Crystal; Space group; System; Method; Result; experimental value
Hf2Mn2N; Cmmm, #65; -; PET-OMat-S (machine-learned potential); volume 13.9 Å³ per atom; -
C8Si4TaTi3; R3m, #160; under 8 GPa; HSE06; computed energy band gap 0.00 eV; -
AgCd2InSe4; Cm, #8; lattice parameters set to AgCd2GaSe4 values; HSE06; computed minimum direct band gap 0.815 eV; -
high tridymite (O2Si); -; -; HSE06@PBE; computed minimum direct band gap 7.208 eV; O2Si (P42/mnm): optical gap = 8.75 eV (single crystal, 290 K, optical absorption threshold)
Ca3FeNb2O9; P-3m1, #164; under 6 GPa; HSE06; "N(E) within ~0.4 eV of E_F 0.054 states/eV per atom; spin polarisation in the vicinity of the Fermi level -96.62 %; maximum site-projected spin moment 3.656 μB"; -
Cl5MoORb2; I4mm, #107; lattice parameters set to K2MoOCl5 values; HSE06; maximum site-projected spin moment 0.897 μB; -
Zr3Ir; Pm-3n; on the lattice of Nb3Ir; r2SCAN; N(E) within ~0.2 eV of E_F 0.977 states/eV per atom; -
Rb2Li2ZrS4; P2; C222 order with 100% unlike pairs; r2SCANh; computed energy band gap 3.96 eV; -